Simulation summary

According to DFT-PBEsol, Ba₂PrSbO₆ (Fm3̄m) (+1.6% isotropic strain within the (110) plane) has a volume of 16 Å³/atom.
According to DFT-PBEsol, ordered Ta₀.₂Nb₀.₈P (P6̄m2) has a formation energy of -1.1 eV/atom.
According to DFT-PBE, Zr₂HfO₆ (P3̄m1) (at a pressure of 5 GPa) (remark: without LO-TO splitting) has a highest zone-center phonon frequency of 610 cm-1.
According to GFN1-xTB (tight binding), PbSi4C5 (R3m) has a lowest optical phonon at the zone centre (negative if imaginary) of 80.08 cm⁻¹.
According to GW (G0W0@PBE), ordered Sc₀.₂₅Ga₀.₇₅N (P6̄m2) (at a pressure of 4.5 GPa) has a computed band gap of 1.9 eV.
At the PBE+D3(BJ) level, W2Mo2Se7Te (P3m1) (+3% biaxial strain in the (0001) plane) shows a strain normal to the (0001) plane of -1.167 %.
At the DFT-PBEsol level, Sc2SiGeO7 (Cm) (remark: doubtful) shows a hole mass (harmonic mean over directions) of 2.857 m_e.
At the PBE+D3(BJ) level, MgAgZn2 (Fm-3m) (at 8 GPa) shows a computed band gap of 0.0 eV.
According to GFN1-xTB (tight binding), In2Ga3N5 (R3m) has an elastic constant C44 of 36.79 GPa, a Poisson's ratio (Hill average) of 0.301, a Vickers hardness (empirical estimate) of 6.217 GPa, a longitudinal speed of sound in a polycrystal of 4.976 km/s, a transverse speed of sound in a polycrystal of 2.654 km/s and an elastic Debye temperature of 362.4 K.
At the PET-OMAD-S (machine-learned potential) level, NaCl-type hafnium monocarbide (ε_biax = +2% in the (001) plane, all other strains zero) (remark: without LO-TO splitting) shows a highest zone-center phonon frequency of 403 cm-1.
At the AM05 level, zinc-blende GaN (F-43m) shows a volume of 12 Å³/atom. When GaN (P63mc) is measured, the volume is 11.52 Å³/atom (diffraction).
According to PBEsol+D3(BJ), TlGa2Sb3 (I-4m2) has a density of states within about 0.2 eV of the Fermi level of 0.063 states/eV per atom.